ErRhIn (P-62m): theory against experiment

Volume. Calculations give 21.07 Å³/atom with PBE, 19.45 Å³/atom with LDA and 20.59 Å³/atom with r2SCAN. In the lab it is 20.55 Å³/atom (diffraction) and 20.59 Å³/atom (diffraction).